Computed values

* Li2LuO6I (#148), P = 8 GPa: PET-OMat-S (machine-learned potential) average volume per atom 10.8 Å^3/atom
* CdGa4Bi4Te (#160): HSE06 average volume per atom 32.6 Å^3/atom
* Sr2GaNbO6 (Fm-3m): optB88-vdW average volume per atom 12.7 Å^3/atom
* MgHg3Te4 (#121): optB88-vdW average volume per atom 36.0 Å^3/atom
* rock-salt PbSe, P = 4 GPa: PET-MAD-S 1.6 (machine-learned potential) average volume per atom 27.5 Å^3/atom [experiment: PbSe (Fm-3m) at ambient pressure: volume = 28.67 Å³/atom (298 K, diffraction)]
* CsKAgSb (#11), ε_biax = -2.4% in the (001) plane: r2SCAN average volume per atom 37.5 Å^3/atom
* Ta3MoCo2 (#42): EAM (force field) average volume per atom 15.2 Å^3/atom
* Mo2Al3 (#83): LAK average volume per atom 15.5 Å^3/atom
* Mo2PtCu (#25): PET-OMat-S (machine-learned potential) average volume per atom 14.7 Å^3/atom
* F (R-3m), at 4 GPa: LDA (remark: doubtful: the pseudopotential, basis or grid may have caused an error) average volume per atom 9.9 Å^3/atom
* PbSnSeTe (#10): GAM average volume per atom 34.5 Å^3/atom
* SrYAl4 (#216), ε_biax = -1% in the (110) plane: r2SCAN average volume per atom 21.3 Å^3/atom
* A15 Nb3Ge, uniaxial strain ∥ [110]: -0.75%: HSE06 average volume per atom 16.8 Å^3/atom [experiment: unstrained Nb3Ge (Pm-3n): volume = 17.25 Å³/atom (diffraction)]
* SiC (Imm2), +1.6% biaxial strain in the (100) plane: PBEsol average volume per atom 11.1 Å^3/atom [experiment: unstrained SiC (R3m): volume = 10.33 Å³/atom (diffraction)]
* Sr2CaAg3 (#123): revTPSS average volume per atom 27.7 Å^3/atom
* SrBi2Se6 (#162): MACE-MPA-0 (machine-learned potential) average volume per atom 32.6 Å^3/atom
* Ti2SO2 (#5): PBEsol average volume per atom 12.5 Å^3/atom
* Ga4PAs2Sb (#160): r²SCAN+D4 average volume per atom 23.3 Å^3/atom
* K2PdO2 (Cmc21): r²SCAN0 average volume per atom 16.2 Å^3/atom
* Y2S2Te (#164): optB88-vdW average volume per atom 26.5 Å^3/atom
* Mg3CuO4 (Pm-3m): PBEsol average volume per atom 9.2 Å^3/atom
* InGaAlVAs4 (#6), uniaxial strain ∥ [100]: +2.4%: optB86b-vdW average volume per atom 24.8 Å^3/atom
* ScPdNi4 (#216), uniaxial strain ∥ [110]: +3%: SG4 average volume per atom 12.6 Å^3/atom
* WAlB MAB phase: LDA average volume per atom 11.3 Å^3/atom
* Ru3Rh (Pm-3m): r2SCAN average volume per atom 13.6 Å^3/atom
* Mn2Fe4AlIn5 (#139): MACE-MPA-0 (machine-learned potential) average volume per atom 16.3 Å^3/atom
* wolframite-type ScNbO4 (P2/c), +2% uniaxial strain along [001]: r2SCAN average volume per atom 11.7 Å^3/atom
* La4Ti4SiGeO18 (#8): HSE06 average volume per atom 12.6 Å^3/atom
* rock-salt InSe (Fm-3m): PBEsol average volume per atom 24.4 Å^3/atom
* LiIn3As2Te2 (#115): PBEsol average volume per atom 30.1 Å^3/atom
* NbRu2 (#187): PBEsol average volume per atom 14.7 Å^3/atom
* Zn2SeS (#8): PET-OMat-S (machine-learned potential) average volume per atom 21.9 Å^3/atom